Within DFT-PBEsol, tetragonal Ca2AgGa3Al4 in No. 115 is found to have a density of states within about 0.4 eV of the Fermi level of 0.282 states/eV per atom. orthorhombic CaCu2O3 in No. 59 was studied in DFT-r2SCAN, where its density of states within about 0.4 eV of the Fermi level equals 0.278 states/eV per atom. Within DFT (LDA), a neutral Br vacancy (next to 1 Br) in Cs2AuBr7 in I4/mmm (30-atom cell, from the pure elements) (remark: doubtful: it includes the strain energy of another functional's geometry) is found to have a formation energy of 2.19 eV. Tl substituting for In in Ba3In2O6 in I4/mmm (1 in 6) was studied in DFT-HSE06, where its calculated widest gap near the Fermi level equals 1.568 eV and its calculated gap between filled and empty levels equals 1.568 eV. When undoped Ba3In2O6 (tetragonal, I4/mmm) is measured, the band gap is 2.8 eV (powder). hexagonal FrScSe2 in No. 194 was studied in DFT-PBEsol, where its volume equals 28.7 Å³/atom. the tetragonal NpOS (100) surface in No. 129 (3.7 Å thin film) was studied in DFT-r2SCAN (remark: doubtful), where its work function equals 4.97 eV. Within SCAN+rVV10, the trigonal InAl3P2Sb2 (11-20) surface in No. 156 (10.4 Å thin film) is found to have a calculated smallest direct gap of 1.347 eV. Within HSEsol, rhombohedral Mg4PdAu2 in No. 166 is found to have a density of states within about 0.2 eV of the Fermi level of 0.281 states/eV per atom. A (001) slab of FeNi2 (slab thickness of about 9 Å) was studied in EV93, where its magnetic moment equals 1.39 μB/atom. A copper-for-cadmium substitution in orthorhombic Fr2CdTe2 in No. 72 (1 out of 6) was studied in GAM (remark: doubtful: it includes the strain energy of another functional's geometry), where its substitution energy equals 1.58 eV. A neutral Mg vacancy in MgZnO2 in P63mc (32-atom cell) was studied in DFT (LDA), where its calculated widest gap near the Fermi level equals 1.590 eV and its calculated gap between filled and empty levels equals 0.000 eV. When Mg0.5Zn0.5O (alloy) is measured, the band gap is 4.5 eV (film). Within r2SCAN+SOC, a lutetium-for-palladium substitution in delafossite PdCoO2 in No. 166 (1 out of 7) is found to have a substitution energy of -4.08 eV.